Simulation summary

| Crystal | Space group | Case | Theory | Volume per atom [Å³ per atom] | experiment |
|---|---|---|---|---|---|
| Zr6MnTe2 | P-62m | - | MACE-MPA-0 (machine-learned potential) | 21.3 | - |
| V3Nb2TaN6 | Pm | [010] axis strained uniaxially by -1% | PET-OMat-S (machine-learned potential) | 9.8 | - |
| LuScO3 | R3m | -1.5% uniaxial strain along [0001] | PET-OMat-S (machine-learned potential) | 13.1 | - |
| chalcostibite-type copper antimony diselenide | - | -2% isotropic strain within the (010) plane | PET-OMAD-S (machine-learned potential) | 22.6 | - |
| CuCo7Ta4 | C2/m | +1% isotropic strain within the (100) plane | PBEsol | 12.6 | - |
| cobalt | Im-3m | - | PBE | 11.0 | Co (Fm-3m): volume 11.17 Å³/atom (diffraction) |
| Al2In2BiAs2Sb | Pmm2 | -1% uniaxial strain along [010] | PBE | 30.3 | - |
| Al2AsP | R-3m | - | MACE-MPA-0 (machine-learned potential) | 17.2 | - |